First-principles data

LiCoC4O4 in I-4m2 by BEEF-vdW (remark: doubtful: it includes the strain energy of another functional's geometry) -> formation energy -0.80 eV/atom
K$_{2}$MoF$_{6}$ in P$\bar{3}$m1 by DFT (PBEsol) -> formation energy -2.69 eV/atom
C$_{2}$H$_{6}$Mg in P2$_{1}$/c by rVV10 -> formation energy -0.16 eV/atom
Ga$_{3}$Al$_{3}$P$_{2}$Sb$_{4}$ in Cm by WC (remark: doubtful: it includes the strain energy of another functional's geometry) -> formation energy -0.20 eV/atom
Ta$_{5}$Al$_{6}$ in Cmmm by PET-MAD-S 1.6 (machine-learned potential) -> formation energy -0.27 eV/atom
TaSn2S6 in R-3 by r²SCAN+D3(BJ) -> formation energy -0.78 eV/atom
Ca$_{2}$HfTi$_{3}$Ir$_{4}$ in C222 by DFT (PBEsol) -> formation energy -0.64 eV/atom
Fe6Mn5Ni in Immm by MACE-MPA-0 (machine-learned potential) -> formation energy 0.04 eV/atom
TaMoSi$_{3}$C$_{5}$ in P3m1 by r²SCAN+rVV10 (remark: doubtful: it includes the strain energy of another functional's geometry) -> formation energy -0.04 eV/atom
MnFe$_{3}$Si$_{4}$ in R3 by r2SCAN meta-GGA (remark: doubtful: it includes the strain energy of another functional's geometry) -> formation energy -0.28 eV/atom
Hf$_{2}$TaGe$_{2}$ in P4/mbm by BEEF-vdW -> formation energy -0.60 eV/atom
Rh$_{2}$MnIn in P4/mmm by SCAN (remark: doubtful: it includes the strain energy of another functional's geometry) -> formation energy -0.48 eV/atom
ZrRuFeSn in F$\bar{4}$3m by r2SCAN meta-GGA -> formation energy -0.33 eV/atom
PtGe4 in P3121 by r²SCAN+rVV10 -> formation energy -0.07 eV/atom
Pt3Ni3Cd2 in Pmmm by r2SCAN meta-GGA -> formation energy -0.10 eV/atom
C18H10Cl2N2 in P21/c by SCAN (remark: doubtful: it includes the strain energy of another functional's geometry) -> formation energy -0.08 eV/atom
VPt$_{3}$ in Pm$\bar{3}$m by MACE-MPA-0 (machine-learned potential) -> formation energy -0.44 eV/atom [measured: VPt3 (I4/mmm): formation enthalpy -110 kJ/mol (direct synthesis calorimetry at 1473 K)]
NiCu$_{5}$ in P$\bar{3}$m1 by r2SCAN meta-GGA -> formation energy 0.01 eV/atom
Lu3BiO6 in R-3 by SevenNet-0 (machine-learned potential) -> formation energy -3.02 eV/atom
MoRu$_{3}$Si$_{2}$ in P4/mmm by r²SCAN-L -> formation energy -0.37 eV/atom
MoIrCo$_{5}$Al in Amm2 by MACE-MPA-0 (machine-learned potential) -> formation energy -0.14 eV/atom
Cd$_{2}$ZnO$_{3}$ in P$\bar{3}$m1 by r2SCAN meta-GGA -> formation energy -1.32 eV/atom
Zr2CrMnCo2 in Cmcm by HSE06 hybrid DFT (remark: doubtful: the cell isn't fully relaxed) -> formation energy 0.00 eV/atom
HfWV$_{2}$Si$_{4}$ in Pmm2 by optB88-vdW (remark: doubtful: it includes the strain energy of another functional's geometry) -> formation energy -0.13 eV/atom
Nb5Al3C in P63/mcm by PET-OMAD-S (machine-learned potential) -> formation energy -0.39 eV/atom
COSe in R3m by RPA@r²SCAN -> formation energy -0.37 eV/atom
CaNiO2 in P4/mmm by r²SCAN-L -> formation energy -2.05 eV/atom
KHf$_{2}$Cl$_{6}$ in P$\bar{3}$1m by DFT-LDA -> formation energy -1.81 eV/atom
GdAu$_{2}$Mg in Fm$\bar{3}$m by DFT (PBEsol) -> formation energy -0.75 eV/atom
FeNiAs in P$\bar{6}$2m by BEEF-vdW (remark: not the ground state; doubtful) -> formation energy -0.11 eV/atom
CsRbHg$_{2}$SbP in P$\bar{3}$m1 by DFT (PBEsol) -> formation energy -0.30 eV/atom
Mn$_{2}$V$_{3}$AlS$_{8}$ in R$\bar{3}$m by r2SCAN meta-GGA -> formation energy -1.21 eV/atom